First-principles data

Compound & Symmetry & System & Functional & Remark & Result & measured \\
\hline
Ga2TeSe & P63mc & - & r2SCAN+D3(BJ) & - & lattice constant a 3.921 Å; lattice constant c 16.53 Å; density 5.223 g/cm³; mean distance to the nearest neighbour 2.495 Å; mean spacing of the layers 8.263 Å & - \\
zinc-blende AlAs & F-43m & cadmium atom occupying an aluminum lattice site, 1 in 27 & GGA-PBE & doubtful & net spin moment of the cell 0.213 μB; largest spin moment on one atom 0.014 μB & - \\
BaCaNb2O6 & P4/mmm & - & GGA-PBEsol & - & lattice constant a 4.029 Å; lattice constant c 8.043 Å; density 5.840 g/cm³; mean distance to the nearest neighbour 2.166 Å; mean distance from Ca to its 12 nearest neighbours 2.810 Å & - \\
Lu6ZnSnC2 & P4/mmm & boron atom occupying a carbon lattice site, 1 in 6 & GGA-PBEsol & doubtful & substitution energy 1.53 eV & - \\
TiPdSi & F-43m & (110) slab, 6.2 Å film & GGA-PBEsol & - & work function 4.20 eV & - \\
ReCoB & - & slab model of the (100) surface, about 8 Å thick, with Pt for the outermost Co & GGA-PBEsol & - & computed band gap 0.00 eV & - \\
BeZnSTe & R3m & (11-20) slab, 7.8 Å film & LDA & - & ionization potential 5.55 eV & - \\
InGaAlN3 & P21 & (100) surface, 9.8 Å film & GGA-PBEsol & - & surface energy 1.94 J/m² & - \\
WPt3 & I4/mmm & Re substituting for W, 11.1% Re & GGA-PBE & - & lattice constant a 3.918 Å; lattice constant c 8.068 Å; mean distance from the doped site to its 12 nearest neighbours 2.800 Å; change in volume per atom -0.171 % & - \\
ZrSnSe4 & P2/m & - & PBE+D3(BJ) & - & mean spacing of the layers 5.960 Å & - \\
PtS & P42/mmc & (101) slab, 9.0 Å film & SevenNet-l3i5 (machine-learned potential) & - & surface energy 0.65 J/m² & - \\
Ti3MoSi2C6 & C2 & (100) slab, 14.5 Å film & r²SCAN & - & surface energy 1.53 J/m² & - \\
WC-type TaC & P-6m2 & neutral Ta vacancy, 36-atom cell & r2SCAN+SOC & - & density of states within about 0.4 eV of the Fermi level 0.525 states/eV per atom & - \\
FePd & R-3m & (11-20) slab, 5.4 Å film & r²SCAN & doubtful: it includes the strain energy of another functional's geometry & surface energy 1.77 J/m² & - \\
ZrSnSiGeO8 & Pmmm & - & SevenNet-0 (machine-learned potential) & doubtful: the cell and its end members may not have kept one structure & energy of mixing from Sn2SiGeO8 and Zr2SiGeO8 in the Pmmm structure -8.350 meV/atom & - \\
Cu & Fm-3m & - & BLYP & - & density of states within about 0.4 eV of the Fermi level 0.319 states/eV per atom & - \\
CrCTe & Pmn21 & - & GGA-PBE & - & lattice constant a 3.394 Å; lattice constant b 4.706 Å; lattice constant c 5.789 Å; density 6.883 g/cm³; mean distance to the nearest neighbour 2.088 Å; shortest distance between two atoms 2.044 Å & - \\
Co2ZrSi2 & I4/mmm & - & GGA-PBEsol & - & lattice constant a 3.705 Å; lattice constant c 9.584 Å; density 6.698 g/cm³; mean distance to the nearest neighbour 2.350 Å; shortest distance between two atoms 2.221 Å & - \\
Sb8Se6TeS5 & - & 2D form & PET-OMat-S (machine-learned potential) & - & formation energy -0.23 eV per atom & - \\
In2PAs & R3m & (11-20) slab, 4.3 Å film & GGA-PBE & - & electron affinity 3.57 eV & - \\
L12 Fe3Pd & - & - & PET-OMat-S (machine-learned potential) & - & volume 12.9 Å³ per atom & volume 13.91 Å³/atom (diffraction) \\
MnFe5 & C2/m & (100) surface, 6.8 Å film & GGA-PBEsol & - & density of states within about 0.2 eV of the Fermi level 1.193 states/eV per atom; spin polarisation near the Fermi level 23.14 %; largest spin moment on one atom 2.512 μB & - \\
AlCu & P-6m2 & (11-20) surface, 11.0 Å film & EAM (force field) & - & surface energy 1.42 J/m² & - \\
AlIn2Ga3As6 & P31m & - & LDA & - & energy of mixing from InGaAs2 and AlGaAs2 in the P3m1 structure -4.332 meV/atom & - \\